Calculated properties

| Crystal | Space group | lab value | Method | Result |
|---|---|---|---|---|
| vanadomalayaite (CaVSiO5) | - | - | r²SCAN+U shifted to the HSE06 gap | refractive index at long wavelengths 2.00; electronic permittivity 3.99; refractive index at 589 nm 2.08; birefringence at long wavelengths 0.297; birefringence at 589 nm 0.378; onset of direct absorption at 1 per μm 2.69 eV |
| KCo(HCO2)3 | C2/c | - | r²SCAN+U shifted to the HSE06 gap | refractive index at long wavelengths 1.60; electronic permittivity 2.55; refractive index at 589 nm 1.62; birefringence at long wavelengths 0.110; birefringence at 589 nm 0.119; Abbe number 44 |
| Sr2BiCmO6 | P21/c | - | r²SCAN shifted to the HSE06 gap | refractive index at long wavelengths 2.14; electronic permittivity 4.56; refractive index at 589 nm 2.29; birefringence at long wavelengths 0.027; birefringence at 589 nm 0.037; onset of direct absorption at 1 per μm 2.80 eV |
| C18H18N2 | P-1 | - | r²SCAN+rVV10 shifted to the HSE06 gap | refractive index at long wavelengths 1.83; electronic permittivity 3.33; refractive index at 589 nm 1.90; birefringence at long wavelengths 0.440; birefringence at 589 nm 0.537; Abbe number 14 |
| Cs1 F5 Mg1 Pd1 | Imma | - | r²SCAN shifted to the HSE06 gap | refractive index at long wavelengths 1.57; electronic permittivity 2.46; refractive index at 589 nm 1.58; birefringence at long wavelengths 0.032; birefringence at 589 nm 0.035; Abbe number 48 |
| Ag1 Cu2 Se4 V1 | P-42m | - | r²SCAN shifted to the HSE06 gap | refractive index at long wavelengths 2.74; electronic permittivity 7.51; refractive index at 589 nm 3.56; birefringence at long wavelengths 0.125; birefringence at 589 nm 0.349; onset of direct absorption at 1 per μm 2.09 eV |
| PbCm2Br2 | P-3m1 | - | r²SCAN+rVV10 shifted to the HSE06 gap | refractive index at long wavelengths 3.71; electronic permittivity 13.8; refractive index at 589 nm 2.39; birefringence at long wavelengths 1.110; birefringence at 589 nm 1.350; onset of direct absorption at 1 per μm 0.70 eV |
| BaWN3 | P1 | - | r²SCAN shifted to the HSE06 gap | refractive index at long wavelengths 2.52; electronic permittivity 6.35; refractive index at 589 nm 2.91; birefringence at long wavelengths 0.584; birefringence at 589 nm 1.165; onset of direct absorption at 1 per μm 2.47 eV |
| K4 Np3 S8 Y1 | R-3m | - | r²SCAN+rVV10 shifted to the HSE06 gap | refractive index at long wavelengths 2.38; electronic permittivity 5.66; refractive index at 589 nm 2.62; birefringence at long wavelengths 0.397; birefringence at 589 nm 0.563; onset of direct absorption at 1 per μm 1.50 eV |
| C10H9N | P21/c | - | r²SCAN+rVV10 shifted to the HSE06 gap | refractive index at long wavelengths 1.87; electronic permittivity 3.50; refractive index at 589 nm 1.95; birefringence at long wavelengths 0.512; birefringence at 589 nm 0.600; Abbe number 15 |
| Ge1 O2 | C2/c | Ge1 O2 (P42/mnm): electronic permittivity 4.4 (along c); Ge1 O2 (hexagonal, P3121): size of the birefringence 0.04; Ge1 O2 (phase not stated): refractive index 2.016 (at 589 nm, cation coordination 6, mean if anisotropic) | r²SCAN shifted to the HSE06 gap | refractive index at long wavelengths 1.51; electronic permittivity 2.27; refractive index at 589 nm 1.52; birefringence at long wavelengths 0.015; birefringence at 589 nm 0.016; Abbe number 50 |
| Bi2 Ga1 K2 Li1 | Ibam | - | r²SCAN+rVV10 shifted to the HSE06 gap | refractive index at long wavelengths 3.26; electronic permittivity 10.6; refractive index at 589 nm 3.91; birefringence at long wavelengths 0.409; birefringence at 589 nm 0.903; onset of direct absorption at 1 per μm 1.15 eV |
| cubic HfV2O7 | Pa-3 | - | r²SCAN shifted to the HSE06 gap | refractive index at long wavelengths 1.94; electronic permittivity 3.77; refractive index at 589 nm 2.01; Abbe number 18; onset of direct absorption at 1 per μm 4.24 eV; calculated onset above band gap 0.10 eV |
| C27H33N3O5 | P1 | - | r²SCAN+rVV10 shifted to the HSE06 gap | refractive index at long wavelengths 1.72; electronic permittivity 2.96; refractive index at 589 nm 1.76; birefringence at long wavelengths 0.248; birefringence at 589 nm 0.302; Abbe number 22 |
| Ga2 I4 In1 K1 | P2/m | - | r²SCAN+rVV10 shifted to the HSE06 gap | refractive index at long wavelengths 2.46; electronic permittivity 6.06; refractive index at 589 nm 2.81; birefringence at long wavelengths 0.008; birefringence at 589 nm 0.034; onset of direct absorption at 1 per μm 2.08 eV |
| Sr2CoTaO6 | C2/m | - | r²SCAN+U shifted to the HSE06 gap | refractive index at long wavelengths 2.16; electronic permittivity 4.66; refractive index at 589 nm 2.22; Abbe number 25; onset of direct absorption at 1 per μm 4.08 eV; calculated onset above band gap 0.11 eV |